Computed values

tetragonal Ti2Fe3Al in P4/mmm, tetragonal, +1% uniaxial deformation along [001]; WC; computed band gap 0.0 eV
W2MoCo in R-3m; HSE06; computed band gap 0.0 eV
trigonal MnSb2O6 in P-31m, trigonal; HSEsol; computed band gap 2.2 eV; vs measured: MnSb2O6 (P321): band gap 1.78 eV (nanostructure, photoacoustic spectroscopy)
ZrPdAuIn in F-43m; HSEsol; computed band gap 0.0 eV
rhombohedral NiMoF6 in R-3, rhombohedral, +1.2% uniaxial deformation along [0001]; evGW@r²SCAN; computed band gap 4.4 eV
monoclinic Mg2Cd2ZnTe5 in Cm, monoclinic; r²SCAN; computed band gap 2.0 eV
monoclinic HfPt2Se6 in C2/m, monoclinic; r²SCAN+rVV10; computed band gap 0.7 eV
orthorhombic Hg3PbS2Se2 in Cmm2, orthorhombic; PBEsol; computed band gap 0.5 eV